DFT results

Q: What does DFT (PBEsol) give for Ge₄Sn₂SiC (Pm, no. 6)?
A: The Vickers hardness (empirical estimate) is 4.334 GPa, the longitudinal speed of sound in a polycrystal is 4.440 km/s, the transverse speed of sound in a polycrystal is 2.300 km/s and the elastic Debye temperature is 274.7 K.

Q: What does TM give for Zn₂AgHf (F-43m, no. 216)?
A: The volume is 16 Å³/atom.

Task: estimate the HSE06 hybrid DFT result for L12 Ni3Sn (Pm-3m).
Answer: volume 12 Å³/atom
In experiments on it, the volume is 13.03 Å³/atom (diffraction).

Q: What does PET-OMat-S (machine-learned potential) give for ZnCoLu (Imma, no. 74) (with the lattice vectors of ScCoZn) (remark: without LO-TO splitting)?
A: The highest zone-center phonon is 313 cm-1.

Q: What does HSE06 hybrid DFT give for Cd2GeSiAs4 (I-4) (at 3 GPa) (remark: without LO-TO splitting)?
A: The highest zone-center phonon is 406 cm-1.

Task: estimate the r2SCAN meta-GGA result for Rb5HBr3F (Cm).
Answer: mean distance from the Rb site to its first shell of neighbours 3.215 Å

Task: estimate the DFT (PBEsol) result for Zn3HgS2Se2 (C2).
Answer: longitudinal speed of sound in a polycrystal 4.198 km/s, transverse speed of sound in a polycrystal 2.132 km/s and elastic Debye temperature 253.4 K

Task: estimate the GW (G0W0@HSE06) result for gallium arsenide (P4₂/mnm, no. 136) (+1.2% biaxial strain parallel to (001)).
Answer: calculated band gap 1.4 eV
In the lab, unstrained GaAs (phase not stated) shows a band gap of 1.42 eV (crystalline material).